DFT results

We ran r2SCAN on KMnF2Cl2 (space group P4/mmm) and found that its V/N is 20.1 A^3/atom.
We ran PBEsol on tetragonal Fe₅Si₇ (space group I4mm) and found that its V/N is 12.4 A^3/atom.
We ran PBEsol on monoclinic SrTiP₂O₈ (space group C2/c) and found that its V/N is 13.0 A^3/atom. When it is measured, the volume is 12.90 Å³/atom (293 K, diffraction).
We ran GFN1-xTB (tight binding) on orthorhombic In₂Al₂NAs₃ (space group Pmm2) (under uniaxial strain of +1% in the [001] direction) (remark: doubtful: it relaxed to a cell whose proportions differ from the given one's by over 8%) and found that its V/N is 20.4 A^3/atom.
When CoAu2CuBi2 (space group C2/m) is calculated with PET-OMat-S (machine-learned potential), the V/N is 20.3 A^3/atom.
We ran WC on orthorhombic SrLi₂SiTe₄ (space group I222) and found that its V/N is 29.3 A^3/atom.
We ran r2SCAN on orthorhombic LaTiNO₂ (space group I2₁2₁2₁) and found that its V/N is 12.3 A^3/atom.
When full-Heusler ZrCo2Ga (space group Fm-3m) (+1% biaxial strain in the (001) plane) is calculated with r2SCAN, the V/N is 13.9 A^3/atom.
We ran HSE06+D3 on orthorhombic InNbF₈ (space group Amm2) and found that its V/N is 12.7 A^3/atom.
When tetragonal Li₃GaTe₄ (space group I-42m) is calculated with PET-OMat-S (machine-learned potential), the V/N is 29.6 A^3/atom.
We ran r2SCAN on monoclinic Pb₃SnSe₄ (space group C2/m) (at 2 gigapascals) and found that its V/N is 27.9 A^3/atom.
When Cu2MnSn (space group Fm-3m) (spins parallel) is calculated with LDA, the V/N is 13.8 A^3/atom. When Cu2MnSn (Fm-3m) is measured, the volume is 14.72 Å³/atom (diffraction).
We ran MACE-MPA-0 (machine-learned potential) on monoclinic NaBiTi₂O₆ (space group C2/c) and found that its V/N is 16.2 A^3/atom.
We ran HSE06 on hexagonal InGaS₃ (space group P6₁) (at 1.5 gigapascals) and found that its V/N is 23.1 A^3/atom.
When Ni3Au (space group P63/mmc) is calculated with HSE06 (remark: doubtful), the V/N is 13.4 A^3/atom.
We ran PET-OMat-S (machine-learned potential) on cubic ZrCu₄Cd (space group F-43m) and found that its V/N is 14.6 A^3/atom.
When tetragonal Cr₂N (space group P4₂/mnm) is calculated with mBEEF, the V/N is 9.6 A^3/atom. As measured, Cr2N (P-31m) has a volume of 9.97 Å³/atom (diffraction).
When tetragonal Fe₈Hg (space group I4/mmm) is calculated with PBEsol, the V/N is 12.3 A^3/atom.
We ran TPSS on rhombohedral Ga₃Al₂P₄As (space group R3m) (+0.5% biaxial strain parallel to (0001)) and found that its V/N is 21.3 A^3/atom.
When rhombohedral CdSrPBr (space group R3m) is calculated with PBEsol, the V/N is 27.9 A^3/atom.
When tetragonal MoRhCo₆ (space group P4/mmm) is calculated with PBEsol, the V/N is 11.2 A^3/atom.
When rhombohedral COS (space group R3m) (at 2 gigapascals) is calculated with r²SCAN+D3(BJ)-ATM, the V/N is 17.7 A^3/atom.
We ran PET-OMat-S (machine-learned potential) on Ir2CoNiSi2 (space group P3m1) and found that its V/N is 12.4 A^3/atom.
When Ir2Ni (space group C2/m) is calculated with r2SCAN, the V/N is 13.3 A^3/atom.
When orthorhombic Ge₅SnSe₄Te₂ (space group Pmm2) is calculated with PET-OMAD-S (machine-learned potential), the V/N is 23.7 A^3/atom.
We ran HSE06 on hexagonal Ta₆FeSb₂ (space group P-62m) and found that its V/N is 17.8 A^3/atom.
We ran HSE06 on tetragonal SrAgAl₃Ga₃ (space group P4mm) and found that its V/N is 20.6 A^3/atom.
When cubic Ti₃Sn (space group Pm-3m) is calculated with r²SCAN+SOC, the V/N is 17.9 A^3/atom.
When B20 CrSi is calculated with BEEF-vdW, the V/N is 12.0 A^3/atom. When it is measured, the volume is 12.33 Å³/atom (diffraction).
When rhombohedral KAgCl₃ (space group R-3c) (+0.8% biaxial strain parallel to (0001)) is calculated with r2SCAN, the V/N is 25.7 A^3/atom.
When HgGaAlSe3Te (space group P1) is calculated with MS0, the V/N is 27.9 A^3/atom.
When monoclinic Bi₂AlS₄I (space group C2/m) (-1% biaxial strain parallel to (001)) is calculated with PBEsol, the V/N is 25.1 A^3/atom.